First-principles data

PET-OMat-S (machine-learned potential) gives PdNiGa₂ [P4/mmm] (remark: without LO-TO splitting) a highest zone-center phonon of 197 cm⁻¹. PET-OMAD-S (machine-learned potential) gives ReIr₅ [Cmmm] (+3% biaxial strain in the (001) plane) a volume of 14.6 Å³ per atom. r2SCAN predicts that ZrS₂ [I4/m] has a volume of 27.2 Å³ per atom. HSE06 gives CaF2-type CoSi₂ (+2% biaxial strain in the (001) plane, other dimensions held) a density of states within about 0.2 eV of the Fermi level of 0.268 states/eV per atom, a mean Fermi velocity of 9.553 10⁵ m/s, an energy relative to the unstrained cell of 12.76 meV/atom and a mean in-plane stress, positive in tension of 7.898 GPa. PBEsol+DMFT gives C40 CrSi₂ [P6₂22] (at 10 GPa) a largest lasting moment of a d shell in the paramagnet of 0.000 μB and a largest instantaneous moment of a d shell of 1.786 μB. r²SCAN+D3(BJ) predicts that ZrTiBr₈ [P2] has a lowest optical phonon at the zone centre (negative if imaginary) of 32.17 cm⁻¹. rMS-RPBEl predicts that Sr₂IrRhN₂ [Pmmm] has a formation energy of -0.38 eV per atom. MACE-MPA-0+D3(BJ) (machine-learned potential) predicts that InGaSSe [Cm] (-0.75% biaxial strain in the (001) plane) has a volume of 23.8 Å³ per atom. PBEsol gives TaNO [C2/m] (-0.8% biaxial strain in the (001) plane) a static dielectric constant of 33.7. AM05 predicts that KRbZnSe2 [Ima2] has an energy of mixing from K2ZnSe2 and Rb2ZnSe2 in the Ibam structure of 3.048 meV/atom. optB86b-vdW predicts that Ni₅GaAs [P4/mmm] has a formation energy of -0.30 eV per atom. r²SCAN+D3(BJ)+SOC predicts that hexagonal HfB₂ (+1.5% biaxial strain in the (10-10) plane) has a volume of 10.0 Å³ per atom. As measured, unstrained HfB2 (P6/mmm) has a volume of 9.90 Å³/atom (diffraction). PBEsol gives TaNb₂N₅ [Cmc2₁] a volume of 12.7 Å³ per atom. r2SCAN gives Cd₃SnS₂Se₂ [Cmmm] (on the lattice of Pb3SnS2Se2) a density of states within about 0.2 eV of the Fermi level of 0.126 states/eV per atom. rVV10 predicts that Zr₂TiTe₆ [P-3m1] (remark: without LO-TO splitting) has a highest zone-center phonon of 234 cm⁻¹. PBEsol gives TaTiGe [P-62m] (remark: doubtful) a resistivity from phonons at 300 K (in the basal plane) of 111.1 μΩ cm, a resistivity from phonons at 300 K (along c) of 153.7 μΩ cm, an electron-phonon coupling constant λ of 0.406 and an electrons' mean free path at 300 K of 2.579 nm.